Computed values

compound	symmetry	system	experiment	theory	remark	result
GaLaO4Sr (100) surface	No. 107	9.6-Å-thick slab	-	HSE12	-	theoretical smallest direct gap 4.320 eV
AsScTeY (11-20) surface	No. 160	4.0-Å-thick slab	-	r2SCAN+D3(BJ)-ATM	-	surface energy 1.09 J/m²
In9Sn2Bi	P4/mmm	neutral In vacancy (site 4 of 4), 24-atom cell	-	DFT-HSE06	-	density of states within about 0.4 eV of the Fermi level 0.460 states/eV per atom
AsCr2	No. 129	-	volume = 13.64 Å³/atom (diffraction)	PET-OMat-S (machine-learned potential)	-	volume 13.4 Å³ per atom
NpSbTe	P4/nmm	neutral Te-on-Sb antisite, 24-atom cell	-	DFT-PBEsol	-	density of states within about 0.4 eV of the Fermi level 2.295 states/eV per atom; spin polarisation near the Fermi level 90.14 %; net spin moment of the cell 30.03 μB; largest spin moment on one atom 3.634 μB
AuPt5 (110) surface	No. 123	3.9-Å-thick slab	-	r2SCAN+SOC	-	work function 5.73 eV
Ca2HfIr4Zr3	No. 21	-	-	WC	doubtful: it includes the strain energy of another functional's geometry	energy of mixing from CaHf2Ir2 and CaZr2Ir2 in the I4/mmm structure 0.134 meV/atom
AsMgPSi	-	film, in (010) orientation,, t_film ≈ 8 Å, surface ∥ parent {110}_tet, Sb replacing the outermost As	-	DFT-HSE06	-	theoretical smallest direct gap 1.424 eV
Ba3CrNb2O9	No. 164	-	-	DFT-r2SCAN	-	density of states within about 0.4 eV of the Fermi level 0.141 states/eV per atom; spin polarisation near the Fermi level -75.60 %; largest spin moment on one atom 2.396 μB
C3N4Zr7	No. 12	neutral nitrogen interstitial, cell size N_atoms = 42	-	DFT-r2SCAN	-	largest shift of a host atom 0.169 Å
HfO4Zr	No. 88	neutral vacant zirconium site, cell size N_atoms = 24	-	mBJ	-	net spin moment of the cell 4 μB; largest spin moment on one atom 0.772 μB
CsH4KPd (100) surface	No. 119	9.1-Å-thick slab	-	DFT-r2SCAN	-	ionization potential 4.50 eV
FeRuTi6	-	film, in (100) orientation,, t_film ≈ 11 Å, surface ∥ parent {110}_tet, Co replacing the outermost Fe	-	DFT-HSE06	-	theoretical band gap 0.00 eV
Ti4C2AsP	P-6m2	(11-20) surface, 4.7 Å film	-	DFT-r2SCAN	-	work function 4.08 eV
Al3IrNb2 (10-10) surface	No. 194	8.9-Å-thick slab	-	DFT-r2SCAN	-	surface energy 1.92 J/m²
Pt2Se8SnTi	No. 12	neutral tin interstitial, cell size N_atoms = 24	-	rVV10	doubtful: it relaxed to a cell whose proportions differ from the given one's by over 8%	density of states within about 0.4 eV of the Fermi level 0.295 states/eV per atom